With PBE, we obtain for PtAuZn$_{2}$Ge$_{2}$ in R-3m a formation energy per atom of -0.25 eV atom⁻¹.

With PBE+D3, we obtain for Ge3SiO8 in C2/m a calculated bandgap of 2.14 eV.

Calculations on PbZnS$_{2}$ in R-3m (at 6 GPa) with PBE yield a volumetric change of -7.315 %.

With r2SCAN, we obtain for V$_{5}$B$_{2}$Si in I4/mcm (+1.6% biaxial strain in the (100) plane) a cell length c of 10.88 angstrom, a ρ of 5.556 g/cc, an average nearest-neighbor distance of 2.180 angstrom, a shortest Si–X distance (X in the first shell) of 2.469 angstrom, a d$_{max}$ from Si to its first coordination shell of 2.720 angstrom and a lattice strain Δd/d$_{0}$ of the (100) planes of -0.679 %. As measured, unstrained V5B2Si (I4/mcm) has a = 5.81, c = 10.79 Å (diffraction).

Calculations on Ca$_{3}$SiS in P3m1 with GW (G₀W₀@PBE) yield a calculated bandgap of 1.49 eV.

With GFN1-xTB (tight binding), we obtain for In2Ga2AlN5 in C2221 (+1% uniaxial strain along [010], other dimensions held) a strain-induced change in total energy of 0.575 meV atom⁻¹ and a uniaxial tensile stress (negative in compression) of 1.261 GPa.

With r2SCAN, we obtain for thorium dodecaboride (ThB$_{12}$) in Fm-3m a lowest optical-branch frequency at the BZ center (negative for an imaginary mode) of 249.8 cm^-1.

Calculations on spinel MgRh$_{2}$O$_{4}$ (-3% uniaxial strain along [001]) with PBE yield a calculated bandgap of 1.14 eV.

Calculations on indium metal (In) in I-43d (-3% biaxial strain in the (001) plane) with WC yield a calculated bandgap of 0.00 eV. Experimentally, unstrained In (I4/mmm) has a band gap of 0 eV (a metal, no gap).

With PBEsol, we obtain for Hf$_{3}$Zr$_{2}$C$_{4}$N in Cm (-3% biaxial strain in the (100) plane) a density of states N(E) averaged over approximately E$_{F}$ ± 0.2 eV of 0.166 states/eV per atom and an average in-plane normal stress (+ tensile, − compressive) of -19.03 GPa.

With GFN1-xTB (tight binding), we obtain for Ti$_{3}$CN$_{2}$ in P-3m1 (+1% biaxial strain in the (0001) plane) (remark: without LO-TO splitting) a highest phonon wavenumber at q = 0 (without LO–TO splitting) of 491 cm^-1.

With PBEsol, we obtain for yttrium orthoniobate (YNbO$_{4}$) in P-1 a formation energy per atom of -3.26 eV atom⁻¹.

With HSE06@PBE, we obtain for AlGe$_{2}$TaO$_{6}$ in Fm-3m (at 7.5 GPa) a calculated bandgap of 3.16 eV.

With PET-OMAD-S (machine-learned potential), we obtain for ZrVC2 in P4/mmm a bulk modulus B$_{0}$ of 253 GPa.

With PBE+U, we obtain for Gd$_{3}$InP$_{3}$ in Pnma a lattice constant a of 11.61 angstrom, a unit-cell parameter b of 3.926 angstrom and a cell length c of 14.75 angstrom.

Calculations on tantalum(IV) selenide (TaSe$_{2}$) in R-3m with PBE+D3(BJ) yield an ab-plane ρ × λ of 10.73 10⁻¹⁶ Ω m², an out-of-plane (c-axis) ρλ product of 42.06 10⁻¹⁶ Ω m² and a total energy per atom referenced to the 2H (trigonal prismatic) polymorph of 21.10 meV atom⁻¹.

With r2SCAN, we obtain for KMnH$_{3}$ in Pm-3m a formation energy per atom of -0.19 eV atom⁻¹.

Calculations on NbN in I41md (-1.5% biaxial strain in the (001) plane) with PET-OMAD-S (machine-learned potential) yield a lowest optical-branch frequency at the BZ center (negative for an imaginary mode) of 221.0 cm^-1.

With PBEsol, we obtain for Al3GaO6 in Cm (-3% biaxial strain in the (010) plane) a lattice constant a of 11.60 angstrom, a unit-cell parameter b of 3.012 angstrom, a cell length c of 5.508 angstrom, a ρ of 4.385 g/cc, an average nearest-neighbor distance of 1.774 angstrom and a shortest Ga–X distance (X in the first shell) of 1.904 angstrom.

With PBE, we obtain for NiAs-type MnSe in P63/mmc (-2% biaxial strain in the (0001) plane) a lattice strain Δd/d$_{0}$ of the (0001) planes of 1.321 %.

Calculations on Li$_{3}$CrS$_{4}$ in P-43m with PBEsol yield a bulk modulus B$_{0}$ of 12 GPa.

With PBE+D3(BJ), we obtain for Hf$_{2}$TiSe$_{6}$ in P-3m1 (remark: doubtful) a density of states N(E) averaged over approximately E$_{F}$ ± 0.2 eV of 0.150 states/eV per atom.

With PBEsol, we obtain for HfZrTi$_{2}$Nb$_{2}$N$_{6}$ in P3m1 (-1.2% biaxial strain in the (0001) plane) (remark: doubtful) a strain-induced change in total energy of 4.873 meV atom⁻¹.

With PBEsol, we obtain for Sc4InYN6 in Cm an avg. NN distance at the Y site (6 neighbors) of 2.346 angstrom.